Computed values

Compound, Space group, Case, Functional, Result, measured
CeAg2Ga2 intermetallic, I4/mmm, -, DFT (LDA), largest atomic spin magnetic moment 0.589 μB, -
HfRuTi2O8, P422, -, DFT-PBE, D_calc 6.920 g/cm³; mean distance to the closest neighbouring atom 1.965 angstrom; a-axis lattice constant 4.959 angstrom; cell parameter along the c axis 4.912 angstrom; average distance from the Ru site to its 8 nearest neighbors 2.135 angstrom, -
tetrataenite (FeNi), -, -2% uniaxial strain along [110], EAM (force field), volume 10.3 A^3/atom, unstrained FeNi (P4/mmm): volume = 11.49 Å³/atom (diffraction)
Fe2SSe, P4mm, -, rev-vdW-DF2, formation energy per atom -0.46 eV atom⁻¹, -